- hexagonal NiNb₃Se₆ in P6₃22, no. 182: r2SCAN shear modulus 54 GPa, Young's modulus 130 GPa
- orthorhombic ErWC₂ in Pnma, no. 62: r2SCAN formation energy -0.43 eV per atom
- triclinic KSb₂Se₄ in P1̄, no. 2: AMSET without the carriers' screening of phonons (r2SCAN's bands fitted to HSE06's, with spin-orbit coupling) share of polar phonons in the pure crystal's scattering of holes at 600 K 95 %, ratio of the best axis's peak power factor with holes at 600 K by AMSET to the worst axis's at that doping 4.4, peak power factor with holes at 600 K by AMSET along the best axis 8.5 μW/(cm K²), conductivity with 10¹⁹ holes per cm³ at 600 K by AMSET 9 S/cm, mobility with 10¹⁹ holes per cm³ at 600 K by AMSET 6 cm²/(V s)
- monoclinic BaV₃O₈ in P2₁/m, no. 11: Boltzmann equation in r2SCAN+U (remark: without scattering by spins) ratio of the best direction's lattice thermal conductivity to the worst's at 300 K by the Boltzmann equation in r2SCAN+U 2.27, lattice thermal conductivity in r2SCAN+U at 300 K in the worst direction 0.87 W/(m K), mean lattice thermal conductivity at 300 K by the Boltzmann equation in r2SCAN+U 1.38 W/(m K)
- tetragonal Ti₅Be₃ in P4/mmm, no. 123: r2SCAN spread of the superconducting gap over the Fermi surface in r2SCAN, with any correction for spin-orbit coupling 81 %, London penetration depth without defects in r2SCAN, with any correction for spin-orbit coupling 77 nm, coherence length without defects in r2SCAN, with any correction for spin-orbit coupling 340 nm, product of λ and the phonons' mean square energy 367 meV², logarithmic mean energy of the phonons that couple in r2SCAN, with any correction for spin-orbit coupling 22.1 meV
- orthorhombic K₃BrCl₂ in Immm, no. 71: the Bethe-Salpeter equation for an X-ray absorption spectrum (on r2SCAN's bands) cross-section at the first peak of the Cl K edge by the Bethe-Salpeter equation 0.31 Mb
- tetragonal CrGeO₄ in I4₁md, no. 109: r2SCAN+U, quasi-harmonic to first order mean linear thermal expansion at 300 K by r2SCAN+U 5.8 10⁻⁶/K, mean linear thermal expansion from 300 to 1000 K by r2SCAN+U 7.7 10⁻⁶/K, mean Grüneisen parameter at 300 K by r2SCAN+U 1.367, thermal pressure coefficient at 300 K by r2SCAN+U 4.21 MPa/K
- scheelite HfGeO₄: r2SCAN+rVV10 net magnetic moment 0.00 μB per atom
- tetragonal MgRuSn₄ in I4/mcm, no. 140: r2SCAN formation energy -0.18 eV per atom
- (331)-oriented cubic ScRuZn₂ surface in Fm3̄m, no. 225: r2SCAN (remark: perhaps lowered by a distortion) surface energy 1.28 J/m²
- TlNiAsO4 in R-3: r2SCAN largest atomic moment 1.66 μB, magnetisation 0.00 T, lead of parallel spins over the best other order -8 meV per magnetic atom
- P2H in C2/m: optB88-vdW density 2.04 g/cm³, energy above competing phases 14 meV/atom [experiment: P2H (phase not stated): density 1.83 g/cm³ (292 K)]
- (131)-oriented orthorhombic LaAg₄Si₂ surface in Cmmm, no. 65: r2SCAN work function 4.07 eV
- HoCrO4 in I41/amd: r2SCAN+U (remark: 4f levels left out) computed least direct gap 0.62 eV, computed band gap with spin-orbit coupling 0.38 eV
- hexagonal Ba₃AsP₂ in P6̄2m, no. 189: r2SCAN+rVV10 formation energy -1.25 eV per atom
- Cu2InAlTe4 in I-42m, temperature: 300: Boltzmann equation in r2SCAN+rVV10 mean lattice thermal conductivity in r2SCAN with dispersion forces at 300 K 8.65 W/(m K), lattice thermal conductivity in its worst direction at 300 K by the Boltzmann equation in r2SCAN 7.64 W/(m K), ratio of the best direction's lattice thermal conductivity to the worst's at 300 K by the Boltzmann equation in r2SCAN 1.20, mean width of the phonons, as a share of their frequency, at 300 K by the Boltzmann equation in r2SCAN 1.20 %, share of the lattice thermal conductivity that is tunnelling between modes at 300 K by the Boltzmann equation in r2SCAN 1.00 %
- monoclinic Zr₂Se₃ in C2/m, no. 12: r2SCAN, from the optical spectrum plasma energy of the free electrons 3.72 eV
- GdSbTe3 in R3m: HSE06 computed band gap 1.20 eV
- orthorhombic Y₂Te₃ in Fddd, no. 70: r2SCAN+D4 with independent particles and HSE06's gap spread of the onset of absorption between polarisations 0.31 eV, limiting solar efficiency of a film 500 nm thick 11.7 %, electronic permittivity by independent particles 8.10, absorption coefficient at 589 nm 1.03 per μm
- AgCuHgSnS4 in I-4, temperature: 300: Boltzmann equation in r2SCAN mean width of the phonons, as a share of their frequency, at 300 K by the Boltzmann equation in r2SCAN 4.33 %, share of the lattice thermal conductivity that is tunnelling between modes at 300 K by the Boltzmann equation in r2SCAN 12.81 %
- monoclinic Ba₂Mo₃O₁₀ in C2/m, no. 12: r2SCANh volume 13.4 Å³ per atom
- orthorhombic Ti₄ZnGa₃ in Fmmm, no. 69: r2SCAN formation energy -0.47 eV per atom
- cubic AgAuCd₂ in Fm3̄m, no. 225: r2SCAN volume 18.7 Å³ per atom [experiment: volume 18.35 Å³/atom (diffraction)]
- orthorhombic MgCrVO₄ in Imma, no. 74: r2SCAN+U bulk modulus 182 GPa